When ZnGeAs2 (chalcopyrite, I-42d) is measured, the electron affinity is 4.2 eV. PBEsol gives the (11-20) ZnGeAs2 surface (space group R3m) (4.0 Å thin film) an electron affinity of 4.38 eV.
PBEsol gives the (100) Ga3AsP2 surface (space group Cmc2_1) (11.6 Å thin film) an electron affinity of 3.96 eV.
In experiments on GeSe (Pnma), the electron affinity is 4.27 eV (ionisation energy less the band gap). HSE06@PBE gives a 2D form of orthorhombic GeSe (2L) an electron affinity of 3.40 eV.
r²SCAN0 gives the (010) Na2LiRh3O6 surface (space group C2/m) (14.1 Å thin film) (remark: doubtful: the step to a band edge, which was taken from another method's bands, may not hold here) an electron affinity of 2.47 eV.